First-principles data

monoclinic SnGeS2 (010) surface (space group #8), 7.9 Å film by r²SCAN+rVV10 -> electron affinity 3.80 eV
TaW2Mo2C5 (space group P3m1), Nb substituting for W (site 1 of 2), 1 in 8 by PBEsol -> density of states within about 0.4 eV of the Fermi level 0.330 states/eV per atom
alpha-CaH2 (010) surface, 8.8 Å film by LDA -> electron affinity 1.65 eV
tetragonal Li3Cl2I (space group #139) by PBE0 -> theoretical band gap 6.36 eV
hexagonal Al3InN4 (space group #186) by PET-OMat-S (machine-learned potential) -> energy of mixing from AlN and InN in the P63mc structure 39.67 meV/atom
CoNiAl2 (space group P4/mmm), Zn substituting for Co, 1 in 8 by PBE -> density of states within about 0.4 eV of the Fermi level 0.480 states/eV per atom, spin polarisation near the Fermi level -0.09 %, net spin moment of the cell 2.584 μB, largest spin moment on one atom 0.501 μB
monoclinic HfSi3O8 (space group #3) by PBE -> lattice constant a 4.401 Å, lattice constant b 5.147 Å, lattice constant c 4.742 Å
AgSe, thin film exposing the (110) face, about 10 Å thick, with S for the outermost Se by PBE -> work function 5.87 eV
CaF2 (space group Fm-3m), (111) surface, 15.9 Å film by HSE06@PBE -> ionization energy 9.86 eV; vs measured: CaF2 (Fm-3m): ionisation energy = 11.96 eV (printed as work function, Fermi energy plus half the gap)
hexagonal WMoN2 (space group #194), Sn at the Mo position, 12.5% Sn by rev-vdW-DF2 -> density of states within about 0.4 eV of the Fermi level 0.424 states/eV per atom
rhombohedral InGaPSb (space group #160), neutral H interstitial, 28-atom cell by PBE -> density of states within about 0.4 eV of the Fermi level 0.198 states/eV per atom
CaSnO3 (space group R-3) by PBEsol -> volume 13.8 Å³/atom; vs measured: volume = 13.29 Å³/atom (diffraction)
theta-Al2O3 (001) surface, 11.0 Å film by PBE -> ionization energy 6.56 eV
PtAu, thin film exposing the (110) face, about 12 Å thick ({100} on the underlying cubic axes), with Ag for the outermost Au by PBE -> mean distance to the nearest neighbour 2.805 Å, height between the outermost atoms 10.26 Å, distance from a replaced site to the nearest atom of the rest of the film 2.906 Å
rhombohedral Hf5C2N3 (100) surface (space group #166), 8.4 Å film by PBE -> surface energy 3.39 J/m2
rhombohedral Bi2Te2Se (space group #166), 2D form, 2 layers by r²SCAN+D3(BJ) -> electron affinity 4.51 eV
Ta2TiC3 (space group P-3m1), Ge substituting for C (next to 6 Ta), 1 in 12 by PBEsol -> density of states within about 0.4 eV of the Fermi level 0.308 states/eV per atom
tetragonal GaTaO4 (110) surface (space group #141), 4.5 Å film by HSE06@PBE -> ionization energy 9.24 eV
orthorhombic ZrPtGe2 (010) surface (space group #31), 12.5 Å film by PBEsol -> work function 3.86 eV
tetragonal TiMoN (110) surface (space group #109), 7.4 Å film by PBEsol -> surface energy 2.97 J/m2
orthorhombic Mo2SSe3 (space group #31), 2D form, 2 layers by PBE+D3(BJ) (remark: doubtful) -> ionization energy 5.39 eV
monoclinic TaVO5 (010) surface (space group #11), 3.7 Å film by HSEsol -> electron affinity 4.58 eV
Sn2Ge2S4TeSe3, 2D form by PBE+D3(BJ) (remark: doubtful: it includes the strain energy of another functional's geometry) -> energy of mixing from SnGeS2Se2 and SnGeS2Te2 as such sheets -3.067 meV/atom
Co3NiB2 (space group Fmm2) by SevenNet-0 (machine-learned potential) (remark: without LO-TO splitting) -> top optical phonon 515 cm-1